DFT results

compound; symmetry; measured; method; result
Bi6GeSe10; R-3m; -; r2SCAN+rVV10 shifted to the HSE06 gap; "refractive index extrapolated to infinite wavelength 4.22; clamped-ion dielectric permittivity ε(∞) 17.8; 589 nm refractive index 5.82; static electronic birefringence 0.198; Δn at 589 nm 1.047; photon energy at which the direct absorption coefficient reaches 1 μm⁻¹ 1.29 eV"
NaBiIn2Cl6; P2_1/c, No. 14; -; r2SCAN+rVV10; "mean Bader basin volume V_Bader of Na 9.1 Å³; mean Bader basin volume V_Bader of Bi 19.9 Å³; mean Bader basin volume V_Bader of In 29.9 Å³; mean Bader basin volume V_Bader of Cl 32.5 Å³"
C14H14N2O3; P-1; -; r2SCAN+rVV10; "n(C 2p) per atom summed over filled states 2.7; C 2p-band center vs. VBM (occupied states) -5.28 eV; n(H 1s) per atom summed over filled states 0.7; H 1s-band center vs. VBM (occupied states) -5.85 eV; n(O 2p) per atom summed over filled states 4.6; O 2p-band center vs. VBM (occupied states) -3.39 eV"
Na2Ca3Ta2O9; R32, No. 155; -; DFT-r2SCAN; "n(Ta 5d) per atom summed over filled states 2.4; Ta 5d-band center vs. VBM (occupied states) -3.15 eV; n(O 2p) per atom summed over filled states 5.1; O 2p-band center vs. VBM (occupied states) -1.74 eV"
V4Ru5Pd; P4/mmm, No. 123; -; DFT-r2SCAN; "modulus of rigidity (G) 88.0 GPa; modulus of elasticity 236 GPa; Poisson ratio 0.34; density 9.90 g/cm³; hydrostatic bulk modulus 244 GPa; universal anisotropy factor A_U 0.26"
defect chalcopyrite ZnAl2Se4; -; band gap = 3.52 eV (13 K, optical energy gap), band gap = 3.5 eV (single crystal, 298 K); GW (G0W0 from r2SCAN); "calculated direct gap E_g^dir 3.92 eV; quasiparticle residue at the top of the valence band 0.79; renormalisation factor Z at the conduction-band minimum 0.81; calculated E_g^SOC 3.80 eV; calculated smallest direct gap including spin–orbit coupling (SOC) 3.80 eV"
MoPd5Ag2; I4/mmm, No. 139; -; DFT-r2SCAN; electronic density of states at the Fermi level N(E_F) 0.60 per eV per atom
C22H12Br4FeO2S16; P1, No. 1; -; r2SCAN+rVV10; magnetic moment per atom 0.09 μB/atom
Sc5Si2Te2; Cmce; -; DFT-r2SCAN; "n(Sc 3d) per atom summed over filled states 2.0; mean energy of the filled scandium 3d states measured from the Fermi level -2.10 eV; n(Si 3p) per atom summed over filled states 3.3; mean energy of the filled silicon 3p states measured from the Fermi level -2.83 eV; n(Te 5s) per atom summed over filled states 1.7; mean energy of the filled tellurium 5s states measured from the Fermi level -12.72 eV"
Ba2PmPaS6; P21/c; -; r2SCAN+rVV10 shifted to the HSE06 gap; "refractive index extrapolated to infinite wavelength 2.37; clamped-ion dielectric permittivity ε(∞) 5.62; 589 nm refractive index 2.53; static electronic birefringence 0.016; Δn at 589 nm 0.020; V-number 10"
YMn2AlO2(BO3)2; Pc, No. 7; -; DFT-HSE06; calculated direct gap E_g^dir 4.26 eV
Tl-1212 TlSr2YCu2O7; -; -; DFT-r2SCAN; average electron effective mass 1.10 m_0
RhPtCuSn; F-43m; -; DFT-r2SCAN; "n(Sn 5s) per atom summed over filled states 1.3; mean energy of the filled tin 5s states measured from the Fermi level -9.05 eV; n(Sn 5p) per atom summed over filled states 2.7; mean energy of the filled tin 5p states measured from the Fermi level -4.86 eV"
Ba5(PO4)3Br; P63/m; -; r2SCAN shifted to the HSE06 gap; "photon energy at which the direct absorption coefficient reaches 1 μm⁻¹ 6.99 eV; calculated excess of the optical onset over the energy gap 0.27 eV; photon energy at which the direct absorption coefficient reaches 10 μm⁻¹ 7.33 eV; absorption coefficient at 589 nm from direct transitions 0.00 per μm; ideal solar cell efficiency for a 0.5 μm thick absorber with direct absorption only 0.0 %"
CaNiSi2; Cmcm; -; DFT-r2SCAN; "L* value 69; CIE 1976 a* coordinate 2; b* 3; metric chroma C*_ab 3"
Ca3IrSi3; Cmcm; -; DFT-r2SCAN; "mean Bader basin volume V_Bader of Ca 14.1 Å³; mean Bader basin volume V_Bader of Ir 30.2 Å³; mean Bader basin volume V_Bader of Si 24.4 Å³"
CaAg2Sn; Pmmn; -; DFT-r2SCAN; "ε″ (interband, 0.5 eV) 14; ε″ (interband, 0.75 eV) 22; ε″ (interband, 1 eV) 26; ε″ (interband, 1.25 eV) 31; ε″ (interband, 1.5 eV) 36; ε″ (interband, 2 eV) 26"
SrCaMgAl; F-43m; -; DFT-r2SCAN; "11 component of the elastic stiffness tensor in Voigt notation 41.6 GPa; 12 component of the elastic stiffness tensor in Voigt notation 23.7 GPa; 44 component of the elastic stiffness tensor in Voigt notation 33.5 GPa"
CsTlOsCl6; C2, No. 5; -; r2SCAN+rVV10; magnetic moment per atom 0.00 μB/atom
Rb3(O2)2F; Immm, No. 71; -; DFT-r2SCAN; "effective density of states in the valence band at room temperature 3.5e+20 cm^-3; energy separation to the next valence band of the same spin 0.11 eV; absolute energy difference between the majority- and minority-spin VBMs 0.57 eV"
Ag2Cu2F5; Cm, No. 8; -; DFT-HSE06; calculated electronic band gap 0.00 eV
Ti3Ir2Pd; P4/mmm, No. 123; -; DFT-r2SCAN; magnetic moment at the Pd site 0.03 μB
Cu2RuO5; C2/m, No. 12; -; DFT-r2SCAN; magnetic moment per atom 0.00 μB/atom
Cs6H4S; Cmcm, No. 63; -; r2SCAN+rVV10; "a-axis hole effective mass 4.3 m_0; hole eff. mass (c direction) 19 m_0; b-axis hole mass m_h,b 26 m_0"